Simulation summary

Formula & Space group & Method & Remark & Volume per atom [A^3/atom] & measured \\
\hline
monoclinic InAuNiSn & C2/m & r2SCAN+rVV10 & - & 19 & - \\
FeCoPt & I4mm & MACE-MPA-0 (machine-learned potential) & - & 13 & - \\
hexagonal Y3MnAl3Ge2 & P-62m & r2SCAN & doubtful & 20 & - \\
tetragonal CrPt & P4/mmm & PBEsol & not the ground state & 13 & - \\
monoclinic CrCo4Rh4 & Cm & r2SCAN & - & 13 & - \\
Sc2InN3 & P4/nmm & SevenNet-0 (machine-learned potential) & - & 12 & - \\
monoclinic Al2BNAsP & Cm & PET-OMAD-S (machine-learned potential) & - & 14 & - \\
orthorhombic Hf3ZrMo2Si4 & Amm2 & r2SCAN+SOC & - & 17 & - \\
AgSn2As3 & Cc & r2SCAN & - & 28 & - \\
Cu2GeSe3 & Cmc21 & PBEsol & - & 21 & Cu2GeSe3 (Cc): volume 21.48 Å³/atom (293 K, diffraction) \\
Ba2CaB2Se2S4 & P-1 & HSE06 & - & 25 & - \\
monoclinic Ti2CuAl & P21/m & PET-OMat-S (machine-learned potential) & - & 15 & - \\
tetragonal ordered CdSe0.5Te0.5 & P4/nmm & PET-OMat-S (machine-learned potential) & - & 26 & - \\
orthorhombic SrRu2Ge2 & Fddd & r2SCAN+SOC & - & 21 & - \\
monoclinic Mn3CoIr2Si6 & C2/m & BEEF-vdW & - & 12 & - \\
tetragonal SrCaMg8Ge6 & I4/mmm & PBEsol & - & 22 & - \\
monoclinic Au3Ag7 & C2/m & EAM (force field) & - & 17 & - \\
PtSO4 & Cmcm & HSE06 & - & 12 & - \\
orthorhombic BeHg4Se3S2 & Imm2 & r2SCAN & - & 25 & - \\
K2TlCl3 & Immm & LDA & - & 29 & - \\
L10 FeNi & P4/mmm & MACE-MPA-0 (machine-learned potential) & - & 11 & volume 11.49 Å³/atom (diffraction) \\
monoclinic Cu2RhSe4 & P2/m & PET-OMat-S (machine-learned potential) & - & 20 & - \\
monoclinic Tl5InS4 & C2/m & r2SCAN+rVV10 & - & 27 & - \\
hexagonal Zr2CoGa3 & P63/mmc & r2SCAN & - & 16 & - \\
monoclinic Y8CoCu3S4 & Cm & MACE-MPA-0 (machine-learned potential) & - & 22 & - \\
tetragonal BaZn3Ga & I4mm & PBEsol & - & 21 & - \\
hexagonal InAl2P2As & P63mc & PBEsol & - & 23 & - \\
RbAu3Se2 & P-3m1 & HSE06 & - & 32 & volume 28.17 Å³/atom (diffraction) \\
Mg3Y3Au2Ga & P-62m & MACE-MPA-0 (machine-learned potential) & - & 23 & - \\
trigonal LiTl2GaF6 & P-3m1 & SevenNet-l3i5 (machine-learned potential) & - & 16 & - \\
tetragonal W2Al5 & P4/mbm & PBEsol & - & 16 & - \\
orthorhombic ordered Ga0.8Al0.2As & Imm2 & PBEsol & - & 23 & - \\